Calculated properties

[DFT (PBE)] hexagonal indium nitride: volume per atom = 16.1 A^3/atom [lab value: volume = 15.39 Å³/atom (diffraction)]
[DFT (PBEsol)] MgZnO2 (space group P3m1): direction-averaged hole mass mh (harmonic mean) = 1.016 m₀
[DFT (PBE)] alpha-calcium fluoride (remark: without LO-TO splitting): ω_max(Γ) = 307 1/cm [lab value: highest zone-centre phonon = 320 cm⁻¹ (fluorite, Raman spectroscopy)]
[LDA (VWN)] TaP (space group P-6m2): near-Fermi-level density of states (DOS, window half-width ≈ 0.2 eV) = 0.158 states/eV per atom, average band velocity magnitude at EF = 4.122 10⁵ m/s
[DFT (PBEsol)] CsKTe (space group F-43m) (remark: doubtful): direction-averaged hole mass mh (harmonic mean) = 1.952 m₀
[PET-OMat-S (machine-learned potential)] ordered PbZr₀.₅Ti₀.₅O₃ (space group P4mm), ε_[100] = +0.8%, uniaxial: E_strained − E_unstrained = 0.415 meV per atom, uniaxial stress (tension positive) = 1.190 GPa
[revPBE] ZrSiC₂ (space group P3m1) (remark: doubtful: it includes the strain energy of another functional's geometry): E_f = -0.10 eV/atom
[SevenNet-0 (machine-learned potential)] Na2Cu4S3 (space group C2/m), +2.4% biaxial strain in the (010) plane: volume per atom = 17.2 A^3/atom [lab value: unstrained Na2Cu4S3 (C2/m): volume = 16.50 Å³/atom (diffraction)]
[PET-MAD-S 1.6+D3(BJ) (machine-learned potential)] beta-gallium selenide (space group P6₃/mmc) (remark: without LO-TO splitting): ω_max(Γ) = 304 1/cm [lab value: highest zone-centre phonon = 306.4 cm⁻¹ (hexagonal layered (beta), single crystal, Raman scattering)]
[DFT (PBEsol)] In2Ga3AlAs6 (space group Cm), +1% uniaxial strain along [100]: E_strained − E_unstrained = 0.780 meV per atom, uniaxial stress (tension positive) = 1.071 GPa
[PW91] paraelectric hexagonal yttrium manganite: magnetic moment per atom = 0.80 μB/atom [lab value: YMnO3 (hexagonal, P63cm): saturation moment per atom = 0.04 μB (in a saturating field, average per Mn over oxygen-deficient strained film on Al2O3 with coexisting ferromagnetic and antiferromagnetic regions, SQUID magnetometry)]
[DFT (PBEsol)] ordered YSc₀.₅In₀.₅N₂ (space group C2/m), ε_[001] = -1.2%, uniaxial: maximum distance from In to its first-shell neighbors = 2.367 angstrom, avg. transverse strain εT = 0.304 %